formula  symmetry  method  remark  result  experimental value
PbSO3  P21/m  DFT-PBE  -  average ε<sub>∞</sub> 4.334; directionally averaged long-wavelength refractive index 2.082  refractive index = 2.052 (at 589 nm, immersion liquids)
monoclinic KAuO<sub>2</sub> (potassium aurate)  P2<sub>1</sub>/c, monoclinic  DFT-PBEsol  doubtful  average ε<sub>∞</sub> 5.417; directionally averaged long-wavelength refractive index 2.327  -
orthorhombic F8 Sn1 Ti1  Cmmm, orthorhombic  PBE+D3(BJ)  -  average ε<sub>∞</sub> 2.641; directionally averaged long-wavelength refractive index 1.625  -
cubic O6 Sr2 Ti1 Zr1  Fm-3m, cubic  DFT-PBE  -  average ε<sub>∞</sub> 5.311; directionally averaged long-wavelength refractive index 2.305; optical anisotropy Δn (n<sub>e</sub> − n<sub>o</sub>) 0.000  -
zincblende aluminum phosphide  F-43m, cubic  DFT-PBEsol  -  average ε<sub>∞</sub> 8.305; directionally averaged long-wavelength refractive index 2.882; optical anisotropy Δn (n<sub>e</sub> − n<sub>o</sub>) 0.000  electronic permittivity = 7.54, refractive index = 3.027 (zincblende, 300 K)
tetragonal Al1 Cd1 Ga1 S4  I-4, tetragonal  DFT-PBEsol  -  average ε<sub>∞</sub> 5.732; directionally averaged long-wavelength refractive index 2.394; optical anisotropy Δn (n<sub>e</sub> − n<sub>o</sub>) -0.023  -
YLuO3  C2/m  DFT (r2SCAN)  -  average ε<sub>∞</sub> 4.167; directionally averaged long-wavelength refractive index 2.041  -
tetragonal H4 Na2 Pt1  I4/mmm, tetragonal  DFT-PBE  -  average ε<sub>∞</sub> 3.457; directionally averaged long-wavelength refractive index 1.859; optical anisotropy Δn (n<sub>e</sub> − n<sub>o</sub>) -0.039  -
tetragonal Br1 Ca1 Cl2 Cs1  P4/mmm, tetragonal  DFT-PBEsol  -  average ε<sub>∞</sub> 2.838; directionally averaged long-wavelength refractive index 1.685; optical anisotropy Δn (n<sub>e</sub> − n<sub>o</sub>) 0.014  -
trigonal As2 Hg1 O6  P-31m, trigonal  DFT-PBE  doubtful  average ε<sub>∞</sub> 5.166; directionally averaged long-wavelength refractive index 2.273  -
monoclinic Al2 B2 Ga1 N6 Sc1  Cm, monoclinic  DFT-PBE  -  average ε<sub>∞</sub> 5.686; directionally averaged long-wavelength refractive index 2.385  -
monoclinic Lu4 O1 S5  C2, monoclinic  DFT-PBEsol  -  average ε<sub>∞</sub> 6.575; directionally averaged long-wavelength refractive index 2.564  -
rhombohedral Ga1 In1 O6 Sc2  R3, rhombohedral  DFT-PBEsol  -  average ε<sub>∞</sub> 4.743; directionally averaged long-wavelength refractive index 2.178; optical anisotropy Δn (n<sub>e</sub> − n<sub>o</sub>) -0.059  -
trigonal Na6 O5 S1  P3, trigonal  DFT-PBEsol  -  average ε<sub>∞</sub> 2.838; directionally averaged long-wavelength refractive index 1.685  -
BaSrF2Cl2  Imma  DFT-PBE  -  average ε<sub>∞</sub> 2.895; directionally averaged long-wavelength refractive index 1.702  -
trigonal Ga6 N1 P5  P31m, trigonal  DFT-PBE  doubtful  average ε<sub>∞</sub> 10.29; directionally averaged long-wavelength refractive index 3.207  -